Task: estimate the PBEsol+D3(BJ) result for MgBe2P2 [P-3m1].
Answer: calculated smallest direct gap 2.993 eV

Q: What does GLLB-SC give for wurtzite CdSe [P63mc] (at 1 GPa)?
A: The mean electron effective mass is 0.10 m_e.
Measurements on CdSe (P63mc) at ambient pressure find an electron mass of 0.13 m_e (mean value).

Task: estimate the PBEsol result for 211 MAX phase Nb2AlC (-3% isotropic strain within the (10-10) plane).
Answer: volume 13.8 Å³/atom

Q: What does rigid-ion Morse (force field) give for alpha-LiAlO2 [R-3m] (+1.6% biaxial strain in the (11-20) plane)?
A: The volume is 8.1 Å³/atom.
In experiments on unstrained LiAlO2 (P41212), the volume is 10.43 Å³/atom (345 K, diffraction).

Q: What does HSE06@PBE give for SrGaSiH [P3m1]?
A: The calculated band gap is 0.83 eV.

Task: estimate the r2SCAN result for AgCuSn2 [P-3m1].
Answer: resistivity times mean free path, ρλ (mean over directions) 10.17 10⁻¹⁶ Ω m², resistivity times mean free path, ρλ (in the basal plane) 9.063 10⁻¹⁶ Ω m², resistivity times mean free path, ρλ (along c) 13.46 10⁻¹⁶ Ω m², Poisson's ratio (Hill average) 0.325, longitudinal speed of sound in a polycrystal 3.739 km/s and transverse speed of sound in a polycrystal 1.904 km/s

Q: What does PBEsol give for rutile ZnF2 (external pressure of 8 GPa)?
A: The change in volume is -5.963 %.

Task: estimate the PBEsol result for RuCu2Al [P-3m1].
Answer: bulk modulus 181 GPa

Task: estimate the PBEsol+D3 result for chalcopyrite-type LiPN2 (external pressure of 10 GPa).
Answer: mean electron effective mass 0.43 m_e

Task: estimate the HSE03 result for ordered Sr0.5Ca0.5Mg2Sb2 [C2/m].
Answer: calculated band gap 1.26 eV

Task: estimate the PBEsol result for Ta3Sb [Pm-3n].
Answer: lattice constant a 5.239 Å, density 15.35 g/cm³ and mean distance to the nearest neighbour 2.697 Å
Experimentally, it has a = 5.26 Å (A15).

Q: What does PBEsol give for TaSiC2 [P-4m2]?
A: The elastic constant C13 is 148.5 GPa, the elastic constant C33 is 340.1 GPa, the elastic constant C44 is 63.41 GPa, the Drude plasma energy (mean over directions) is 4.688 eV, the Drude plasma energy (in the basal plane) is 5.075 eV and the Drude plasma energy (along c) is 3.796 eV.

Task: estimate the BLYP result for half-Heusler TiNiSi (remark: doubtful: it includes the strain energy of another functional's geometry).
Answer: formation energy -0.69 eV/atom

Task: estimate the PBEsol result for MoRu2Al [Fm-3m].
Answer: Poisson's ratio (Hill average) 0.338, longitudinal speed of sound in a polycrystal 6.370 km/s, transverse speed of sound in a polycrystal 3.148 km/s and elastic Debye temperature 437.8 K

Task: estimate the PBE result for MgSnO2 [P-4m2] (remark: doubtful).
Answer: density of states within about 0.2 eV of the Fermi level 0.064 states/eV per atom

Q: What does LDA give for YScAlN3 [P3m1] (-2% biaxial strain in the (0001) plane)?
A: The calculated band gap is 0.16 eV.